Within r²SCAN, rhombohedral ordered Ba0.5Sr0.5Se0.5Te0.5(11-20) (#160) (film thickness 9.3 Å) is found to have an ionization energy of 4.27 eV.
orthorhombic Ti3NSe (#63) was studied in mBEEF, where its N(E) within ~0.2 eV of E_F equals 0.622 states/eV per atom.
Within GGA-PBEsol, trigonal LiYbCu2P2 (#164) is found to have an average volume per atom of 14.3 Å3/atom.
Within HSE, delafossite ScCuO2(11-20) (#166) (film thickness 4.8 Å) is found to have a computed min. direct gap of 3.397 eV. As measured, bulk ScCuO2 (3-layer polytype, R-3m) has an optical gap of 3.88 eV (powder, UV-vis absorption spectra).
Neutral H(i) in tetragonal Ti3Mo2Pt (#123) (24-atom supercell, elemental reference states) was studied in r²SCAN, where its E_form equals -0.36 eV.
Within r²SCAN, orthorhombic V2MoB4 (#71) is found to have an average volume per atom of 8.8 Å3/atom.
rhombohedral ordered In0.25Al0.75P0.75Sb0.25(11-20) (#160) (film thickness 10.1 Å) was studied in HSEsol, where its ionization energy equals 5.39 eV.
triclinic Au3Ag2In2(001) (#2) (film thickness 6.6 Å) was studied in MS-B86bl (remark: doubtful), where its work function equals 3.71 eV.
monoclinic Hf6TiC5N2 (#8) was studied in TM, where its N(E) within ~0.4 eV of E_F equals 0.191 states/eV per atom.
A (001) thin film of BaCuSe2 (thickness t ≈ 9 Å (ordered-cell indices), S substitution at the outermost Se sites) was studied in rev-vdW-DF2, where its computed band gap E_g equals 0.00 eV.
Rh(Ti) in hexagonal close-packed Ti (1 in every 36 substituted) was studied in r²SCAN, where its lattice parameter a equals 2.926 angstrom, its c-axis length equals 4.623 angstrom, its average of the 12 shortest interatomic distances from the doping site equals 2.869 angstrom and its change in average atomic volume equals -0.951 %.
Within r2SCAN-L, a (11-20) thin film of BaZnGe (approximately 9 Å thick) is found to have a computed band gap E_g of 0.16 eV.
Within GGA-PBEsol, Co substituting for Pd in Fe3Pd4Ni (C2/m) (1 in 16) is found to have a lattice parameter a of 5.322 angstrom, a b-axis lattice constant of 5.323 angstrom, a c-axis length of 7.773 angstrom, an average of the 12 shortest interatomic distances from the doping site of 2.581 angstrom and a change in average atomic volume of -1.061 %.
orthorhombic Cd2ZnS2Te(100) (#44) (film thickness 8.3 Å) was studied in r2SCAN-L, where its ionization energy equals 5.57 eV.
Within GGA-PBEsol, the (110) surface of Sc4AuGa3 (P4/mmm) (11.8 Å film) is found to have a N(E) within ~0.2 eV of E_F of 0.825 states/eV per atom.
Ir(Nb) (6-fold site) in tetragonal Nb3Si2 (#127) (with 8.33% iridium) was studied in GGA-PBEsol (remark: doubtful: the average over energy may be far from the value at the Fermi level itself, and can even change the other way), where its N(E) within ~0.4 eV of E_F equals 0.592 states/eV per atom.
Within GGA-PBEsol, tetragonal CoCu3Al4(110) (#123) (film thickness 8.2 Å) is found to have a surface energy γ of 1.43 J/m^2.
Within GGA-PBEsol, monoclinic CoAu5In4(010) (#8) (film thickness 8.8 Å) is found to have a net magnetization of 0.09 μB per atom.
trigonal Tl7InTe4 (#156) was studied in PET-OMAD-S (machine-learned potential), where its average volume per atom equals 33.0 Å3/atom.
Within GGA-PBEsol, neutral Zr(Sc) in rhombohedral Sc2Hf2Zr (#166) (35-atom supercell, elemental reference states) is found to have an E_form of -0.07 eV.
Within GGA-PBEsol, neutral V(Al) in hexagonal Mg2CoAl3 (#194) (simulation box of 36 atoms) is found to have a N(E) within ~0.4 eV of E_F of 0.510 states/eV per atom.
A neutral H interstitial in Sc5In2AlN8 (P2/m) (32-atom cell, from the pure elements) was studied in r2SCAN+D3(BJ)-ATM, where its E_form equals 1.49 eV.
monoclinic Mg4NbSbAs6 (#8) was studied in sX-LDA, where its median optical transition energy E_med equals 3.124 eV.
Neutral H(i) in rhombohedral Na2TlBiI6 (#146) (simulation box of 30 atoms) was studied in GGA-PBEsol, where its computed largest gap near E_F equals 1.131 eV and its computed E_LUMO − E_HOMO equals 0.418 eV.